formula & space group & system & measured & functional & remark & result \\
\hline
MoN$_{3}$W$_{2}$ & Amm2, #38 & +3% biaxial strain parallel to (010), zero out-of-plane strain & - & MACE-MPA-0 (machine-learned potential) & - & ΔE vs. the undeformed cell 53.06 meV per atom; half-trace of the in-plane stress tensor (compression negative) 26.12 GPa \\
W2MoO9 & Cmmm & - & - & PBE & - & atomic volume 15.4 Å^3/atom \\
ordered Mg$_{0.5}$Zn$_{0.5}$Te & P$\bar{4}$m2, #115 & ε$_{biax}$ = +1% in the (001) plane & - & PBE & - & atomic volume 32.1 Å^3/atom \\
LaRe$_{3}$Si$_{2}$ & P6/mmm, #191 & ε$_{biax}$ = +3% in the (0001) plane & - & PBE & doubtful: the k-mesh, or the interpolation on it, may be too coarse & near-Fermi-level density of states (DOS, window half-width ≈ 0.2 eV) 0.900 states/eV per atom \\
ordered SrZr$_{0.5}$Hf$_{0.5}$O$_{3}$ & Amm2, #38 & - & - & PBEsol & doubtful & hole effective mass m$_{h}$* harmonically averaged over directions 1.335 mₑ \\
AsGa$_{2}$In$_{2}$N$_{3}$ & P3m1, #156 & at a pressure of 2 GPa & - & LDA & doubtful: the k-mesh, or the interpolation on it, may be too coarse & near-Fermi-level density of states (DOS, window half-width ≈ 0.2 eV) 0.203 states/eV per atom \\
GaP & R$\bar{3}$m, #166 & at a pressure of 4 GPa & GaP (F-43m) at ambient pressure: electron mass = 0.35 m_e (298 K) & PBEsol & - & CBM effective mass 0.26 mₑ \\
NbTiCN & P3m1 & - & - & LDA & - & near-Fermi-level density of states (DOS, window half-width ≈ 0.2 eV) 0.455 states/eV per atom; average Fermi velocity 3.248 10⁵ m/s \\
ordered Sn$_{0.25}$Si$_{0.75}$O$_{2}$ & R3m, #160 & - & - & MACE-MPA-0 (machine-learned potential) & without LO-TO splitting & highest optical phonon frequency at Γ 1196 cm⁻¹ \\
Mg$_{3}$S$_{2}$Se & P$\bar{3}$m1, #164 & +2% biaxial strain parallel to (11$\bar{2}$0), zero out-of-plane strain & - & PBE+D3 & - & computed band gap E$_{g}$ 1.89 eV \\
Sn2PbSi5 & P-42m & - & - & SCAN & - & atomic volume 25.5 Å^3/atom \\
chalcopyrite CuGaTe$_{2}$ & - & - & - & PBEsol+D3(BJ) & - & atomic volume 26.3 Å^3/atom \\
In2AlGaO6 & Imm2 & - & - & mBJ & doubtful & hole effective mass m$_{h}$* harmonically averaged over directions 2.432 mₑ \\
GaV$_{3}$ & P6$_{3}$/mmc, #194 & - & - & LDA & - & total magnetic moment per atom 0.00 μB per atom \\
ordered Hf$_{0.25}$Zr$_{0.5}$Ti$_{0.25}$O$_{2}$ & P2, #3 & ordered, space group P2, 75% unlike pairs & - & SevenNet-0+D3(BJ) (machine-learned potential) & - & formation energy from the elements -3.34 eV/atom \\
BaHf$_{2}$O$_{6}$Pb & P4/mmm, #123 & ε$_{biax}$ = -0.8% in the (001) plane & - & HSE06@PBE & doubtful: the step to a band edge, which was taken from another method's bands, may not hold here & computed minimum direct energy gap 5.030 eV \\
ordered Sn$_{0.125}$Ge$_{0.875}$ & Pmm2, #25 & - & - & LDA & - & formation energy from the elements 0.03 eV/atom \\
ordered Mg$_{0.25}$Cd$_{0.25}$Zn$_{0.5}$O & Ima2, #46 & - & - & PBEsol & - & a 6.618 Å; b 7.866 Å; lattice parameter c 8.278 Å; theoretical density 5.110 g/cm³; mean nearest-neighbour distance 1.978 Å \\
InAlP2 & P-4m2 & - & Al0.5In0.5P (alloy, F-43m): smallest direct gap = 2.69 eV (film, 5 K) & PBEsol & - & computed minimum direct energy gap 1.657 eV \\
BaO$_{6}$Sb$_{2}$ & P$\bar{3}$1m, #162 & +2.4% biaxial strain parallel to (0001), zero out-of-plane strain & - & PW91 & without LO-TO splitting & highest optical phonon frequency at Γ 591 cm⁻¹ \\
B2 CuPd & Pm$\bar{3}$m, #221 & - & - & r²SCAN & doubtful & near-Fermi-level density of states (DOS, window half-width ≈ 0.2 eV) 0.573 states/eV per atom \\
Ag$_{2}$GeS$_{3}$ & Cc, #9 & - & Ag2GeS3 (Cmc21): formation enthalpy = -198 kJ/mol (298 K, EMF) & r²SCAN & - & formation energy from the elements -0.31 eV/atom \\
LiBiHf2O6 & Fm-3m & - & - & r²SCAN & doubtful & CBM effective mass 0.27 mₑ \\
AsCuS$_{2}$ & P3m1, #156 & - & - & PET-OMAD-S (machine-learned potential) & - & atomic volume 17.7 Å^3/atom \\